Measurements on BiNbO4 (P-1) find a volume of 13.55 Å³/atom (diffraction). BiNbO4 (space group Cmmm) was studied in MACE-MPA-0 (machine-learned potential), where its volume per atom equals 14.7 A^3/atom.
Experimentally, Pd2Si (P-62m) at ambient pressure has a volume of 13.94 Å³/atom (diffraction). Within MACE-MPA-0 (machine-learned potential), palladium silicide (Pd₂Si) (space group P6₃/mmc) (6 GPa) is found to have a volume per atom of 14.0 A^3/atom.
Within PBE, TaNbO₅ (space group Pmm2) is found to have a volume per atom of 14.2 A^3/atom.
CaSrTi₂O₆ (space group Fm3̄m) was studied in r²SCAN, where its volume per atom equals 11.7 A^3/atom.
HfSiCSn (space group P3m1) was studied in SevenNet-l3i5 (machine-learned potential), where its volume per atom equals 19.3 A^3/atom.
ordered FeS₀.₅Se₀.₅ (space group P2₁/m) was studied in PBEsol, where its volume per atom equals 13.8 A^3/atom.
CuZr (space group Pm-3m) (-1.5% biaxial strain in the (111) plane) was studied in PBE, where its volume per atom equals 17.2 A^3/atom.
Experimentally, Ni2Si (P63/mmc) has a volume of 10.51 Å³/atom (diffraction). Ni2Si (space group Fm-3m) was studied in PBEsol, where its volume per atom equals 12.1 A^3/atom.
Zr₅C₂N₃ (space group C2/m) (uniaxial [100] strain of +0.75%) was studied in PBEsol, where its volume per atom equals 12.2 A^3/atom.
Within PBE, AuAgZn6 (space group R-3m) is found to have a volume per atom of 15.6 A^3/atom.
NbMo₃ (space group P2/m) was studied in SevenNet-0 (machine-learned potential), where its volume per atom equals 16.5 A^3/atom.
Within PBEsol, W₂MoGe₃Si₃ (space group Cm) (uniaxial [001] strain of -0.75%) is found to have a volume per atom of 14.1 A^3/atom.
CoCu (space group R3̄m) was studied in MEAM (force field), where its volume per atom equals 11.6 A^3/atom.
Within PBE, Pb2HfNbO6 (space group P4/mmm) is found to have a volume per atom of 14.0 A^3/atom.
Experimentally, AlAs (F-43m) has a volume of 22.67 Å³/atom (diffraction). Within PET-OMAD-S+D3(BJ) (machine-learned potential), wurtzite AlAs (space group P63mc) is found to have a volume per atom of 22.2 A^3/atom.
GeSi₂N₄ (space group Pm) ((001) biaxial strain, ε = -2%) was studied in GFN1-xTB (tight binding), where its volume per atom equals 11.5 A^3/atom.